| Crystal | Symmetry | System | Theory | Result | measured |
|---|---|---|---|---|---|
| Zn2Cd4S3Te3 | #8 | +0.5% biaxial strain in the (001) plane | HLE16 | calculated minimum direct band gap 1.258 eV | - |
| AgAlSe2 (silver aluminum selenide) | #72 | - | r2SCANh | calculated minimum direct band gap 2.886 eV | AgAlSe2 (chalcopyrite, I-42d): band gap 2.55 eV |
| ZrMo2O8 (zirconium molybdate) | #164 | - | HSE06+D3 | calculated minimum direct band gap 4.795 eV | - |
| Mg4SnTe4Se | Cm | - | HSE06 | calculated minimum direct band gap 2.180 eV | - |
| CdLi2Te2 | #11 | at 1 GPa | PBE0 | calculated minimum direct band gap 2.183 eV | - |
| AlSc6InN8 | C2/m | - | r2SCAN | calculated minimum direct band gap 0.993 eV | - |
| GaCl3 (gallium trichloride) | #2 | - | DSH | calculated minimum direct band gap 7.705 eV; median optical transition energy 13.23 eV | - |
| PbB2F8 | P-3m1 | - | DD-r2SCANH | calculated minimum direct band gap 10.52 eV | - |
| C16H10ZnN4S4 | #5 | +1% biaxial strain in the (010) plane | LDA | calculated minimum direct band gap 2.708 eV | - |
| LaInGeN2O2 | P3m1 | - | HSE06 | calculated minimum direct band gap 2.148 eV | - |
| C16H20Te2 | #2 | - | DD-PBE0 | calculated minimum direct band gap 3.877 eV | - |
| GeBiTe3 | R-3 | - | B1WC | calculated minimum direct band gap 1.009 eV | - |
| Cd4SSe3 | #25 | - | r2SCANh | calculated minimum direct band gap 1.652 eV | - |
| Nb4NaK3O12 | #229 | -3.6% biaxial strain in the (111) plane, other dimensions held | HSE06 | calculated minimum direct band gap 3.024 eV | - |
| Au2Cs4PAs | #38 | - | r2SCAN | calculated minimum direct band gap 1.167 eV | - |
| FrCu3S2 | P-3m1 | - | PBEsol | calculated minimum direct band gap 1.631 eV | - |
| Ca3SiO | #74 | +2% uniaxial strain along [100] | GW (G0W0@r2SCAN) | calculated minimum direct band gap 0.891 eV | unstrained Ca3SiO (Imma): band gap 0.87 eV (powder, diffuse reflectance) |
| Al3InP2SbAs | #8 | +1% biaxial strain in the (100) plane | LDA | calculated minimum direct band gap 0.733 eV | - |
| AlRh2Nb2Sb | #122 | - | TPSSh | calculated minimum direct band gap 0.705 eV | - |
| Ca2SeF2 | #164 | - | r2SCAN | calculated minimum direct band gap 3.228 eV | - |
| C20Cl14N4 | #2 | at 3 GPa | rVV10 | calculated minimum direct band gap 1.178 eV | - |
| C10H12N2Te4 | #2 | - | r2SCAN+D3(BJ) | calculated minimum direct band gap 1.975 eV | - |
| Ba2ZnO3 | Immm | - | GW (G0W0@HSE06) | calculated minimum direct band gap 2.328 eV | - |
| LiNCO | #6 | - | GW (G0W0@HSE06) | calculated minimum direct band gap 7.883 eV; median optical transition energy 10.63 eV | - |
| Al4B3P3As4 | #160 | - | HSE06 | calculated minimum direct band gap 1.326 eV | - |
| BaTeCl | C2/m | - | sX-LDA | calculated minimum direct band gap 2.025 eV | - |
| Cs4ZnCdSb2H2 | Pm | -1% uniaxial strain along [001] | PBEsol0 | calculated minimum direct band gap 2.570 eV | - |
| CrF6 (chromium hexafluoride) | #148 | - | HSE06 | calculated minimum direct band gap 3.462 eV | - |
| Li2SiSeO6 | #146 | - | PBE0+SOC | calculated minimum direct band gap 6.626 eV; Hill-averaged shear modulus GH 56.42 GPa; Hill Young's modulus EH 143.8 GPa; second-order elastic constant C11 371.8 GPa; second-order elastic constant C12 119.7 GPa; second-order elastic constant C13 9.64 GPa | - |
| HfIn2SiO7 | #8 | +0.8% uniaxial strain along [001] | GW (G0W0@HSE06) | calculated minimum direct band gap 5.228 eV | - |
| Pb2ScTaO6 (lead scandium tantalate) | #25 | on the lattice of Pb2FeTaO6 | HSEsol | calculated minimum direct band gap 3.663 eV | - |
| ZnPd3O6 | #65 | -1.5% uniaxial strain along [010] | CAM-B3LYP | calculated minimum direct band gap 4.069 eV; median optical transition energy 7.072 eV | - |